Computed values

ZrCrCSi (space group R3m); GGA-PBEsol; ΔHf: -0.35 eV atom⁻¹
Y2HfTiO7 (yttrium hafnium titanium oxide) (space group Cm), -0.5% biaxial strain in the (100) plane; PET-OMAD-S (machine-learned potential); ΔE vs. the undeformed cell: 0.289 meV per atom; average in-plane stress (tensile positive): -0.583 GPa
Cd3In2SnO8 (space group Cm), +1.6% biaxial strain in the (010) plane; GGA-PBEsol; unit-cell parameter a: 18.69 Å; cell parameter along the b axis: 3.418 Å; unit-cell parameter c: 6.383 Å; density: 6.672 g/cm^3; mean nearest-neighbor separation: 2.117 Å; shortest center-to-vertex distance in the Cd coordination polyhedron: 2.140 Å
intermetallic RhCuAl4 (space group I422), +2% uniaxial strain along [110], other dimensions held; MACE-MPA-0 (machine-learned potential); ΔE vs. the undeformed cell: 4.222 meV per atom; σ (uniaxial, tension positive): 4.345 GPa
RuRhCo2 (space group Cmmm), +1.6% biaxial strain in the (001) plane; RPBE; magnetic moment: 0.57 Bohr magnetons per atom
intermetallic NiCd3 (space group Pm-3m); GGA-PBEsol; density: 9.625 g/cm^3; mean nearest-neighbor separation: 2.891 Å; unit-cell parameter a: 4.088 Å; mean Ni-site bond distance (CN = 12): 2.891 Å
CoRh (space group P21/m), on the lattice of CoFe; GGA-PBE; density of states within about 0.2 eV of the Fermi energy: 1.497 states/eV per atom; spin polarization near the Fermi level: 16.97 %; largest on-site spin moment: 1.364 μB
ordered GeS0.25Se0.75 (space group Pm); HSE06@PBE; calculated band gap Eg: 1.44 eV; vs lab value: GeS0.25Se0.75 (alloy, Pnma): band gap 1.27 eV (nanostructure, diffuse reflectance)
ordered W0.5Mo0.5Te2, nanosheet, +0.8% biaxial strain in its plane; Stillinger-Weber (force field); ΔE vs. the undeformed cell: 1.510 meV per atom; average in-plane stress σ2D (+ tensile, − compressive): 0.810 N/m
Mn5FeSn2 (space group Amm2); r²SCAN; magnetic moment: 2.19 Bohr magnetons per atom
HfTi2NiSi4 (space group Pm); PET-OMat-S (machine-learned potential); lowest ω_opt(Γ) (< 0 if imaginary): 98.13 cm⁻¹
MgZnO2 (space group Cm), -1% biaxial strain in the (100) plane; r²SCAN; unit-cell parameter a: 21.55 Å; cell parameter along the b axis: 3.232 Å; unit-cell parameter c: 5.557 Å; density: 4.320 g/cm^3; mean nearest-neighbor separation: 1.957 Å; shortest center-to-vertex distance in the Zn coordination polyhedron: 1.960 Å
NaCuO (sodium copper oxide) (space group P4/mmm); WC; ΔHf: -0.93 eV atom⁻¹
Al4GaN5 (space group R3m), -0.8% biaxial strain in the (0001) plane; PET-MAD-S 1.6 (machine-learned potential); cell volume per atom: 10.5 A^3/atom
face-centered cubic platinum, at 6 GPa; EAM (force field); cell volume per atom: 14.8 A^3/atom; vs lab value: Pt (Fm-3m) at ambient pressure: volume 15.09 Å³/atom (diffraction)
ThCr2Si2-type SrPd2Sb2, -0.75% biaxial strain in the (001) plane; r²SCAN; density of states within about 0.2 eV of the Fermi energy: 0.357 states/eV per atom
GaBSb2 (space group R3m), at 3 GPa; WC; density of states within about 0.2 eV of the Fermi energy: 0.043 states/eV per atom
CrPdOSe (space group Cm), +1.12% shear strain between [010] and [100]; LDA; density of states within about 0.4 eV of the Fermi energy: 0.641 states/eV per atom; largest on-site spin moment: 1.946 μB; ΔE vs. the undeformed cell: 0.207 meV per atom; tangential stress: 0.445 GPa
ScGaAlN3 (scandium gallium aluminum nitride) (space group P3m1); GGA-PBE; CBM effective mass: 0.47 mₑ
CuFeOS (space group P3m1); GGA-PBEsol (remark: not the ground state); magnetic moment: 1.09 Bohr magnetons per atom
rhombohedral antimony, -1% uniaxial strain along [11-20]; GGA-PBE; ΔE vs. the undeformed cell: 0.519 meV per atom; σ (uniaxial, tension positive): -0.563 GPa
ordered In0.5Ga0.5N (space group P3m1); LDA; cell volume per atom: 13.2 A^3/atom
lanarkite (Pb2SO5), -1% uniaxial strain along [010]; MACE-MPA-0 (machine-learned potential); cell volume per atom: 16.7 A^3/atom; vs lab value: unstrained Pb2SO5 (C2/m): volume 15.39 Å³/atom (diffraction)
Sc2InN3 (scandium indium nitride) (space group Immm); GGA-PBEsol; CBM effective mass: 0.41 mₑ